## ordered Hf₀.₂₅Zr₀.₇₅N [Pm3̄m, cubic]
DFT-PBEsol results
mass density: 9.028 g/cm3
average nearest-neighbor distance ⟨d_NN⟩: 2.269 Å
cell length a: 4.538 Å
mean bond length at the Zr site for 6-fold coordination: 2.269 Å
mean bond length at the Hf site for 6-fold coordination: 2.269 Å

## 3C-silicon carbide, +2% uniaxial strain along [001]
GW (G0W0 from PBE) results
theoretical electronic band gap: 2.09 eV
experiment: unstrained SiC (F-43m): band gap = 2.3 eV

## hafnium trialuminide [Fmmm, orthorhombic]
DFT-r2SCAN results
N(E) within ~0.4 eV of E_F: 0.305 states/eV per atom

## ZrTaGe₂ [P4/mmm, tetragonal]
DFT-PBE results
V/N: 19.3 Å3/atom

## AlB2-type MgB2 [P6/mmm], -0.8% biaxial strain in the (11-20) plane
DFT-r2SCAN results
remark: without LO-TO splitting
highest phonon wavenumber at q = 0 (without LO–TO splitting): 717 cm-1

## CaCd₂Sb₂ [P3̄m1, trigonal]
PBE+D3(BJ) results
theoretical electronic band gap: 0.26 eV

## TiMo₃ [P2/m, monoclinic]
LDA (VWN) results
N(E) within ~0.2 eV of E_F: 0.788 states/eV per atom
average Fermi velocity: 4.730 10⁵ m/s

## B1 strontium telluride, +1.6% biaxial strain in the (001) plane, other dimensions held
DFT-PBEsol results
theoretical electronic band gap: 1.62 eV
experiment: unstrained SrTe (Fm-3m): smallest direct gap = 3.6 eV (optical spectroscopy)

## Rb4Br3F [Pm-3m]
revPBE results
remark: doubtful
hole effective mass m_h* harmonically averaged over directions: 6.293 m0

## B2 CoAl [Pm-3m]
DFT-PBEsol results
V/N: 11.2 Å3/atom

## rock-salt yttrium antimonide
MS2 results
N(E) within ~0.2 eV of E_F: 0.136 states/eV per atom

## BaAgBi [P63/mmc]
DFT-PBEsol results
cell length a: 4.921 Å
c lattice constant: 9.122 Å
mass density: 7.883 g/cm3
average nearest-neighbor distance ⟨d_NN⟩: 3.109 Å
experiment: a = 4.942, c = 9.125 Å (293 K, diffraction)

## AgAl3 [Pm-3m]
PET-OMAD-S (machine-learned potential) results
modulus of rigidity (Hill average): 33.17 GPa
Hill Young's modulus E_H: 88.73 GPa
stiffness matrix element C11: 127.9 GPa
stiffness matrix element C12: 72.49 GPa
stiffness matrix element C44: 37.40 GPa
polycrystalline Poisson's ratio ν (Hill average): 0.337

## β′-CuZn
DFT-r2SCAN results
V/N: 12.4 Å3/atom
experiment: volume = 12.77 Å³/atom (diffraction)

## KO₃Br [R3m, rhombohedral], +2.4% biaxial strain in the (0001) plane
DFT-r2SCAN results
conduction-band effective mass: 0.68 m0

## Li₃Au [Fm3̄m, cubic], -1.5% uniaxial strain along [001]
DFT-PBEsol results
uniaxial tensile stress (negative in compression): -0.130 GPa

## InAl₂BN₄ [P4̄2m, tetragonal]
GLLB-SC results
conduction-band effective mass: 0.28 m0

## sphalerite-type cadmium selenide, -1.6% uniaxial strain along [001]
MACE-MPA-0 (machine-learned potential) results
E(ε) − E(0): 0.445 meV/atom
uniaxial tensile stress (negative in compression): -0.288 GPa

## cubic boron arsenide, +2.25% biaxial strain in the (001) plane
DFT-PBE results
theoretical electronic band gap: 0.80 eV
experiment: unstrained BAs (zincblende, F-43m): band gap = 1.82 eV

## Pd2AgSn [P-6m2], on the lattice of Au2AgSn
DFT-PBEsol results
basal-plane resistivity scaling figure of merit (ρ_0λ): 13.40 10⁻¹⁶ Ω m²
c-axis resistivity–mean free path product: 16.97 10⁻¹⁶ Ω m²

## B2 rhodium aluminide
DFT-PBEsol results
λ: 0.117
average distance an electron travels between collisions at 300 K: 55.99 nm

## rock-salt barium sulfide
revPBE results
conduction-band effective mass: 0.46 m0

## alpha-GeTe [R3m], +1.2% biaxial strain in the (0001) plane
B3PW91 results
theoretical electronic band gap: 1.15 eV
experiment: unstrained GeTe (R3m): optical gap = 0.8 eV (crystalline, approximate absorption edge, probably Burstein-shifted above the true gap)

## CaGaSiH [P3m1, trigonal], +3% biaxial strain in the (0001) plane
DFT-HSE06 results
theoretical electronic band gap: 0.50 eV

## fluorite cadmium fluoride, +2.25% biaxial strain in the (001) plane
DFT-HSE06 results
theoretical E_g^dir: 5.654 eV
experiment: unstrained CdF2 (Fm-3m): smallest direct gap = 8.4 eV

## PdRh [P4/mmm, tetragonal]
DFT-PBE results
V/N: 14.7 Å3/atom

## SiGe [P-6m2]
DFT-PBEsol results
remark: doubtful: the gap is so narrow that the bands may be inverted
conduction-band effective mass: 0.39 m0

## body-centered cubic molybdenum, +4.5% shear strain between [001] and [110]
WC results
remark: doubtful
E(ε) − E(0): 11.30 meV/atom

## cubic boron nitride
GW (G0W0 from PBE) results
theoretical electronic band gap: 5.98 eV
experiment: band gap = 6.4 eV (zincblende, 300 K, indirect)

## tantalum [Im3̄m, cubic], +0.5% biaxial strain in the (001) plane
DFT-PBEsol results
V/N: 17.7 Å3/atom
experiment: unstrained Ta (Im-3m): volume = 18.01 Å³/atom (diffraction)

## Ba4TeSe3 [Pm-3m]
DFT-PBEsol results
V/N: 36.9 Å3/atom

## AlB2-type scandium diboride
DFT-PBE results
N(E) within ~0.2 eV of E_F: 0.309 states/eV per atom
average Fermi velocity: 5.953 10⁵ m/s